First-principles data

| compound | symmetry | case | measured | functional | remark | result |
|---|---|---|---|---|---|---|
| MnRh | Pm-3m | - | - | MACE-MPA-0 (machine-learned potential) | - | shear modulus (Hill average) 77.64 GPa; Young's modulus (Hill average) 205.3 GPa; elastic constant C11 258.4 GPa; elastic constant C12 158.9 GPa; elastic constant C44 104.7 GPa; Poisson's ratio (Hill average) 0.322 |
| Cl6Mg2Zn | C2/m, No. 12 | +2% biaxial strain in (001), no Poisson relaxation | - | PBE+D3(BJ) | - | static dielectric constant 6.8 |
| CrMnS2 | Imm2 | - | - | GGA-PBE | - | density of states within about 0.2 eV of the Fermi level 0.559 states/eV per atom; spin polarisation near the Fermi level -1.62 %; largest spin moment on one atom 3.678 μB |
| InGaSSe | - | sheet, +1.5% biaxial strain in its plane | - | DFT-LDA | - | ionization energy 6.15 eV |
| InS3Sc | P63/mmc, No. 194 | - | - | GGA-PBEsol | without LO-TO splitting | highest zone-center phonon 412 cm⁻¹ |
| HfZr3C2N2 | Cm | +1.5% biaxial strain in the (100) plane | - | GGA-PBE | - | lattice constant a 10.80 Å; lattice constant b 3.330 Å; lattice constant c 5.768 Å; density 8.202 g/cm³; mean distance to the nearest neighbour 2.322 Å; shortest distance from Zr to its first shell of neighbours 2.326 Å |
| 3C-AlN | - | +1.5% [111] uniaxial strain | unstrained AlN (wurtzite, P63mc): refractive index = 2.1 (at 555 nm, 300 K); unstrained AlN (zinc blende, F-43m): electronic permittivity = 4.2 | PBE+D4 | - | lowest optical phonon at the zone centre (negative if imaginary) 639.7 cm⁻¹; mean electronic relative permittivity 4.597; long-wavelength refractive index (mean over directions) 2.144; birefringence (extraordinary less ordinary index) 0.014 |
| AsGaInSb | Pmm2, No. 25 | - | - | optB88-vdW | doubtful: it includes the strain energy of another functional's geometry | formation energy -0.16 eV per atom |
| As3GaIn2 | I-4m2, No. 119 | - | - | PET-OMat-S (machine-learned potential) | - | volume 27.7 Å³ per atom |
| Si3Sn | P3m1, No. 156 | in the GeSi3 lattice | - | r²SCAN | - | density of states within about 0.2 eV of the Fermi level 0.071 states/eV per atom |
| Cu2GaSr | R-3m, No. 166 | -1% [0001] uniaxial strain | - | WC | - | calculated band gap 0.00 eV |
| LiNbO3-type NiO3Ti | - | (0001) in-plane biaxial strain of -2% | - | r²SCAN | - | calculated band gap 2.16 eV |
| cubic perovskite O3PbTi | - | - | C11 = 234 GPa (cubic paraelectric, 783 K), C44 = 62 GPa (cubic paraelectric, 783 K); O3PbTi (P4mm): Young's modulus = 81 GPa (298 K) | GGA-PBEsol | - | shear modulus (Hill average) 98.77 GPa; Young's modulus (Hill average) 252.5 GPa; elastic constant C11 318.0 GPa; elastic constant C12 125.9 GPa; elastic constant C44 100.6 GPa |
| Cs2AgBiSb2 | P-4m2 | - | - | PET-MAD-S 1.6 (machine-learned potential) | - | elastic constant C44 6.22 GPa; Poisson's ratio (Hill average) 0.320; longitudinal speed of sound in a polycrystal 2.183 km/s; transverse speed of sound in a polycrystal 1.124 km/s; elastic Debye temperature 109.7 K |
| δ3-MoN | - | (0001) in-plane biaxial strain of +1.6% | - | DFT-LDA | - | density of states within about 0.4 eV of the Fermi level 0.377 states/eV per atom |
| AlGaP2 | R3m, No. 160 | - | - | PET-OMAD-S (machine-learned potential) | - | energy relative to the P-4m2 order -1.157 meV/atom |
| ScPb2NbO6 | Amm2 | +1% biaxial strain in the (001) plane | - | GGA-PBEsol | - | lattice constant a 8.113 Å; lattice constant b 5.852 Å; lattice constant c 5.848 Å; density 7.753 g/cm³; mean distance to the nearest neighbour 2.033 Å; longest distance from Pb to its first shell of neighbours 2.455 Å |
| GeO4PbRb2 | C2, No. 5 | - | - | DFT-LDA | doubtful: it includes the strain energy of another functional's geometry | formation energy -1.75 eV per atom |
| CdCr2S4 thiospinel | - | (001) in-plane biaxial strain of +2.25% | unstrained CdCr2S4 (cubic spinel, Fd-3m): highest zone-centre phonon = 396 cm⁻¹ (single crystal, Raman scattering) | r²SCAN | without LO-TO splitting | highest zone-center phonon 378 cm⁻¹ |
| AsBr2RbSr2 | P-6m2, No. 187 | - | - | r²SCAN | doubtful | static dielectric constant 9.4 |
| NiCO3 | R-3c | +1% biaxial strain in the (0001) plane | NiCO3 (R-3c): ordered moment = 1.9 μB (for Ni, at 4.5 K, by neutron diffraction, on a powder) | mBJ | - | largest spin moment on one atom 1.826 μB |
| AlIn5N6 | P31m, No. 157 | - | - | r2SCAN+D3(BJ)-ATM | - | hole mass (harmonic mean over directions) 0.248 m_e |
| CdHgSeTe | P3m1 | - | - | PET-OMat-S (machine-learned potential) | - | lowest optical phonon at the zone centre (negative if imaginary) 23.43 cm⁻¹ |
| ilmenite-type MnSnO3 | R-3 | +1.5% uniaxial strain along [1-100] | - | DFT-LDA | - | calculated band gap 0.00 eV |
| BCoNi | Ima2, No. 46 | (001) in-plane biaxial strain of -1.6% | - | GGA-PBEsol | - | longest distance from Co to its first shell of neighbours 2.641 Å; strain normal to the (001) plane 1.601 % |
| AlHf4N3 | P63/mmc, No. 194 | - | - | LAK | - | density of states within about 0.4 eV of the Fermi level 0.228 states/eV per atom |
| CaGa2Zn2 | P4/nmm, No. 129 | - | - | GGA-PBEsol | - | density of states within about 0.2 eV of the Fermi level 0.322 states/eV per atom |
| GeHfO8Zr2 | Pmm2, No. 25 | - | - | GGA-PBE | - | volume 11.3 Å³ per atom |
| HfTi3 | P4/mmm, No. 123 | - | - | PET-OMAD-S (machine-learned potential) | - | lowest optical phonon at the zone centre (negative if imaginary) 101.3 cm⁻¹ |
| vacancy-ordered double perovskite Cl6Cs2Te | - | - | - | GLLB-SC | - | hole mass (harmonic mean over directions) 2.388 m_e |
| Al8P5As3 | Pm | - | - | DFT-LDA | - | formation energy -0.57 eV per atom |
| TiSiC2 | P3m1 | - | - | RPBE | - | formation energy -0.18 eV per atom |